Computed values

crystal  symmetry  system  functional  result  measured
α-tungsten disilicide  -  -  B3LYP  isotropic shear modulus 190 GPa; polycrystalline Young's modulus E 439 GPa; effective isotropic Poisson ratio 0.155; second-order elastic constant C11 427 GPa; second-order elastic constant C12 97.6 GPa; second-order elastic constant C13 84.5 GPa  shear modulus = 204 GPa, Young's modulus = 467.9 GPa, Poisson's ratio = 0.14, C11 = 442.8 GPa, C12 = 121.7 GPa, C13 = 81 GPa
potassium hydroxide (KOH)  P21/c, no. 14  -  DFT-PBEsol  volume 13 Å³ per atom  volume = 14.04 Å³/atom (diffraction)
vacancy-ordered double perovskite cesium tellurium bromide  -  on the r2SCAN+rVV10 structure  QSGW  calculated E_gap 3.9 eV  optical gap = 2.2 eV (optical)
BiO12P3Pb3  Cc, no. 9  -  BLYP  calculated Eg (direct) 3.66 eV  -
CsErTe3Zn  Cmcm, no. 63  -  revPBE+D3  a-axis length 4.311 Å; b-axis lattice constant 16.729 Å; c-axis length 11.441 Å  a = 4.36, b = 16.706, c = 11.534 Å (153 K, diffraction, on the paper's own axes)
ytterbium phosphide (YbP)  Fm-3m, no. 225  -  DFT-r2SCAN  energy of cohesion 4.17 eV/atom  -
zinc telluride (ZnTe)  -  -  BEEF-vdW  νTO(Γ) 162 cm^-1  zone-centre TO phonon = 177 cm⁻¹ (300 K)
brucite magnesium hydroxide  P-3m1, no. 164  -  vdW-DF2  volume 9 Å³ per atom  volume = 8.20 Å³/atom (diffraction)